Calculated properties

| compound | symmetry | case | theory | remark | result | lab value |
|---|---|---|---|---|---|---|
| Te2 W1 | - | freestanding sheet | DFT (PBEsol) | - | work function Φ 4.5 eV | - |
| hexagonal Sb1 Se4 V1 | P-6m2, #187 | - | PBE+D3(BJ) | - | E_form -0.3 eV/atom | - |
| cubic Co2 Zr1 | Fd-3m, #227 | - | DFT (PBEsol) | - | atomic volume 13 Å³ per atom | volume = 13.89 Å³/atom (diffraction) |
| Ga2InP2Sb | P3m1 | - | DFT-LDA | - | polycrystalline shear modulus in the Voigt-Reuss-Hill approximation 36.84 GPa; Young's modulus (Voigt–Reuss–Hill average) 93.69 GPa; elastic constant C11 122.7 GPa; elastic constant C12 43.63 GPa; elastic constant C13 35.89 GPa; elastic constant C33 138.8 GPa | - |
| orthorhombic In1 Te1 | Pnnm, #58 | - | MACE-MPA-0 (machine-learned potential) | doubtful: it relaxed to a cell whose proportions differ from the given one's by over 8% | lowest ω_opt(Γ) (< 0 if imaginary) 26.86 cm^-1 | - |
| orthorhombic Ni3Sn2 | - | +1% (001) biaxial strain | DFT (PBEsol) | - | distance from Ni to its farthest first-shell neighbor 2.862 Å; lattice strain perpendicular to the (001) planes -0.856 % | - |
| LiSr2Co3O6 | Fmmm | - | PBE+U | - | atomic volume 13 Å³ per atom | - |
| rhombohedral Ga2 In1 O6 Sc1 | R3, #146 | - | DFT (PBE) | - | CBM effective mass 0.29 m₀ | - |
| rock-salt ZrN | Fm-3m, #225 | - | DFT (PBE) | - | atomic volume 12 Å³ per atom | volume = 11.99 Å³/atom (diffraction) |
| InGaS3 | Cm | -0.75% biaxial strain in the (010) plane | DFT-LDA | - | a 15.42 Å; b-axis length 3.736 Å; c-axis lattice parameter 7.167 Å; mass per unit volume 4.619 g cm⁻³; average nearest-neighbor distance ⟨dNN⟩ 2.373 Å; minimum distance from S to its nearest neighbors 2.281 Å | - |
| rhombohedral Al1 O3 Sc1 | R32, #155 | - | r2SCAN meta-GGA | - | atomic volume 10 Å³ per atom | Al1 O3 Sc1 (Pnma): volume = 9.30 Å³/atom (293 K, diffraction) |
| B2 CsI | - | -1.2% (110) biaxial strain | HSE06@PBE | - | calculated direct band gap 4.679 eV | CsI (B2 (CsCl type), Pm-3m): band gap = 6.4 eV (at zero pressure) |
| W6Mo | Fmmm | -0.75% uniaxial strain along [010] | DFT (PBEsol) | - | atomic volume 16 Å³ per atom | - |
| hexagonal Co6 Ru1 W1 | P-6m2, #187 | - | MACE-MPA-0 (machine-learned potential) | - | polycrystalline shear modulus in the Voigt-Reuss-Hill approximation 125.7 GPa; Young's modulus (Voigt–Reuss–Hill average) 321.4 GPa; elastic constant C11 417.9 GPa; elastic constant C12 160.3 GPa; elastic constant C13 138.1 GPa; elastic constant C33 469.6 GPa | - |
| Hf2Ti2CrC5 | R-3m | +2% biaxial strain in the (0001) plane, other dimensions held | DFT (PBEsol) | - | calculated energy band gap 0.0 eV | - |
| Sr2HfTiO6 | C2/m | on the lattice of Sr2HfSnO6 | optB88-vdW | - | CBM effective mass 0.78 m₀ | - |